Q: What does DFT-HSE06 give for Mg5Se2Te3 (I-4m2)?
A: The volume is 30.6 Å³ per atom.

Q: What does WC+SOC give for Ti2NbZn (Fm-3m)?
A: The density of states within about 0.2 eV of the Fermi level is 1.046 states/eV per atom and the mean Fermi velocity is 2.779 10⁵ m/s.

Task: estimate the optB88-vdW+U result for Hf2O (P4_2/mnm).
Answer: density of states within about 0.2 eV of the Fermi level 0.440 states/eV per atom

Task: estimate the DFT-r2SCAN result for zinc-blende BeS (F-43m) (+2% biaxial strain in the (110) plane) (remark: without LO-TO splitting).
Answer: highest zone-center phonon frequency 553 cm⁻¹

Q: What does DFT-PBEsol give for C15 Ni2Zr (remark: without LO-TO splitting)?
A: The highest zone-center phonon frequency is 339 cm⁻¹.

Task: estimate the r2SCAN+rVV10+SOC result for As2In3N (Cmc2_1).
Answer: energy of mixing from InN and InAs in the P63mc structure 62.52 meV/atom

Task: estimate the PET-OMat-S (machine-learned potential) result for Ni2Si (dinickel silicide) (Pmmn).
Answer: volume 11.1 Å³ per atom
Measurements on Ni2Si (P63/mmc) find a volume of 10.51 Å³/atom (diffraction).

Task: estimate the AM05 result for Ag4SbSn (P4/mmm) ((110) plane strained biaxially by +1.5%, remaining dimensions unchanged).
Answer: density of states within about 0.2 eV of the Fermi level 0.335 states/eV per atom, energy relative to the unstrained cell 5.334 meV/atom and mean in-plane stress, positive in tension 2.843 GPa

Q: What does DFT-PBEsol give for CaHfO3 (calcium hafnium oxide) (C2/m)?
A: The static dielectric constant is 12.8.

Q: What does r2SCAN+SOC give for GaIrZr4 (I422)?
A: The formation energy is -0.60 eV per atom.

Q: What does BLYP+D3(BJ) give for Ag2GeHgS4 (I-42m)?
A: The formation energy is -0.36 eV per atom.

Q: What does DFT-r2SCAN give for AgTaTiW (P4mm) (at the lattice parameters of TiTaWRu)?
A: The density of states within about 0.2 eV of the Fermi level is 0.915 states/eV per atom, the mean Fermi velocity is 3.550 10⁵ m/s, the Drude plasma energy (mean over directions) is 4.988 eV, the Drude plasma energy (in the basal plane) is 4.756 eV, the Drude plasma energy (along c) is 5.423 eV and the resistivity times mean free path, ρλ (mean over directions) is 8.316 10⁻¹⁶ Ω m².